{"compound": "BaNb2O6", "space_group": "Pbam", "method": "DFT-r2SCAN", "cell volume per atom [Å³/atom]": 13.9, "measured": "BaNb2O6 (P21/c): volume = 13.86 Å³/atom (diffraction)"}